DFT results

- Ag2ClI (space group P3m1, no. 156), +1% strain applied along the [11-20] axis: PBEsol unit-cell parameter a 4.381 Å, unit cell dimension c 7.037 Å, crystal density 5.328 g/cm^3, average nearest-neighbor distance ⟨d_NN⟩ 2.618 Å, minimum first-shell distance around Ag 2.551 Å, d_max from Ag to its first coordination shell 2.780 Å
- Cd2Zn5Te7 (space group R3m, no. 160), +1% biaxial strain parallel to (0001): r2SCAN unit-cell parameter a 4.447 Å, unit cell dimension c 75.57 Å, crystal density 5.562 g/cm^3, average nearest-neighbor distance ⟨d_NN⟩ 2.675 Å, minimum first-shell distance around Te 2.643 Å, d_max from Te to its first coordination shell 2.825 Å
- B2 TiRu (space group Pm-3m, no. 221), -1.5% strain applied along the [111] axis: r2SCAN unit-cell parameter a 3.065 Å, crystal density 8.594 g/cm^3, average nearest-neighbor distance ⟨d_NN⟩ 2.619 Å, minimum first-shell distance around Ru 2.619 Å, d_max from Ru to its first coordination shell 2.666 Å, average lateral strain 0.501 % [measured: unstrained TiRu (B2, Pm-3m): a = 3.067 Å]
- FeCo3Ni3 (space group R3m, no. 160): PBEsol unit-cell parameter a 2.446 Å, unit cell dimension c 42.41 Å, crystal density 9.267 g/cm^3, average nearest-neighbor distance ⟨d_NN⟩ 2.446 Å
- Ba4SrPbN2Bi2 (space group Cmmm): r2SCAN (remark: doubtful: two programs disagree under PBEsol) unit-cell parameter a 10.51 Å, lattice constant b 11.08 Å, unit cell dimension c 5.487 Å, mean bond length between the Pb site and its 2 nearest neighbours 2.706 Å
- Ba2PtNiS6 (space group Fm-3m, no. 225), at p = 2 GPa: r2SCAN unit-cell parameter a 9.413 Å, crystal density 5.740 g/cm^3, average nearest-neighbor distance ⟨d_NN⟩ 2.520 Å, minimum first-shell distance around Pt 2.400 Å, d_max from Pt to its first coordination shell 2.400 Å, volume change -2.363 %
- PtS2F2 (space group C2/m, no. 12), at p = 4.5 GPa: r2SCAN+rVV10 (remark: doubtful: two programs disagree under rev-vdW-DF2) unit-cell parameter a 6.669 Å
- arsenic monoselenide (space group P2_1/c, no. 14): r2SCAN+D3(BJ) unit-cell parameter a 6.747 Å, lattice constant b 13.86 Å, unit cell dimension c 10.01 Å, crystal density 4.768 g/cm^3, average nearest-neighbor distance ⟨d_NN⟩ 2.385 Å, lattice parameter β (conventional cell) 113.6 deg [measured: a = 6.73 Å (single crystal, single-crystal X-ray diffraction, on the paper's own axes), density 4.811 g/cm³ (monoclinic)]
- Pb4Sn2Se5Te (space group P3m1, no. 156), at p = 2 GPa: PBEsol unit-cell parameter a 4.263 Å, unit cell dimension c 20.94 Å, crystal density 8.008 g/cm^3, average nearest-neighbor distance ⟨d_NN⟩ 2.993 Å, minimum first-shell distance around Pb 3.009 Å, d_max from Pb to its first coordination shell 3.154 Å
- C2H4N2Se2 (space group P21/c): HSE06+D3 unit-cell parameter a 4.191 Å, lattice constant b 8.377 Å, unit cell dimension c 8.343 Å, crystal density 2.549 g/cm^3, average nearest-neighbor distance ⟨d_NN⟩ 1.205 Å, lattice parameter β (conventional cell) 107.8 deg
- Pd7In (space group I4/mmm, no. 139), at p = 7.5 GPa: r2SCAN unit-cell parameter a 3.901 Å, unit cell dimension c 15.67 Å, crystal density 11.98 g/cm^3, average nearest-neighbor distance ⟨d_NN⟩ 2.747 Å, minimum first-shell distance around In 2.758 Å, d_max from In to its first coordination shell 2.779 Å
- LiNbPt2 (space group P4/mmm, no. 123): r2SCAN unit-cell parameter a 2.878 Å, unit cell dimension c 6.979 Å, crystal density 14.08 g/cm^3, average nearest-neighbor distance ⟨d_NN⟩ 2.631 Å, minimum first-shell distance around Li 2.579 Å, d_max from Li to its first coordination shell 2.878 Å
- Lu2RhCuGe4 (space group Amm2, no. 38), -1% strain applied along the [010] axis: r2SCAN unit-cell parameter a 4.279 Å, lattice constant b 3.918 Å, unit cell dimension c 17.23 Å, crystal density 9.278 g/cm^3, average nearest-neighbor distance ⟨d_NN⟩ 2.534 Å, minimum first-shell distance around Lu 3.004 Å
- TiCo4Ni3 (space group I4/mmm, no. 139), at p = 9 GPa: PBEsol unit-cell parameter a 3.977 Å, unit cell dimension c 10.60 Å, crystal density 9.112 g/cm^3, average nearest-neighbor distance ⟨d_NN⟩ 2.345 Å, mean bond length between the Ni site and its 14 nearest neighbours 2.539 Å
- Mg3Pt3Zn2 (space group Immm, no. 71), +0.5% biaxial strain parallel to (001): r2SCAN unit-cell parameter a 3.651 Å, lattice constant b 4.079 Å, unit cell dimension c 16.38 Å, crystal density 10.74 g/cm^3, average nearest-neighbor distance ⟨d_NN⟩ 2.688 Å, minimum first-shell distance around Mg 2.730 Å
- AgCuBi (space group I4/mmm, no. 139): r2SCAN unit-cell parameter a 4.319 Å, unit cell dimension c 12.98 Å, crystal density 10.44 g/cm^3, average nearest-neighbor distance ⟨d_NN⟩ 2.740 Å, minimum first-shell distance around Ag 2.670 Å, d_max from Ag to its first coordination shell 3.138 Å